DFT results

monoclinic BeAl2SiN4 (Pc, no. 7) | a learned potential, at 300 K with vibrations, on a structure that the potential relaxed and DFT didn't | MLIP atomic volume at 300 K with phonon contributions: 9.39 A^3/atom
orthorhombic La2InGa2 (Cmmm, no. 65) | a learned potential, at 300 K with vibrations, on a structure that the potential relaxed and DFT didn't | MLIP atomic volume at 300 K with phonon contributions: 26.27 A^3/atom
rhombohedral SrCeN2 (R-3m, no. 166) | a learned potential, at 300 K with vibrations, on a structure that the potential relaxed and DFT didn't | MLIP atomic volume at 300 K with phonon contributions: 17.02 A^3/atom; vs experiment: volume = 17.00 Å³/atom (diffraction)
tetragonal Zn4SeS3 (I-42m, no. 121) | a learned potential, at 300 K with vibrations, on a structure that the potential relaxed and DFT didn't | MLIP atomic volume at 300 K with phonon contributions: 20.49 A^3/atom
ScNiSi (Pnma) | a learned potential, at 300 K with vibrations, on a structure that the potential relaxed and DFT didn't | MLIP atomic volume at 300 K with phonon contributions: 14.83 A^3/atom; vs experiment: volume = 14.81 Å³/atom (diffraction)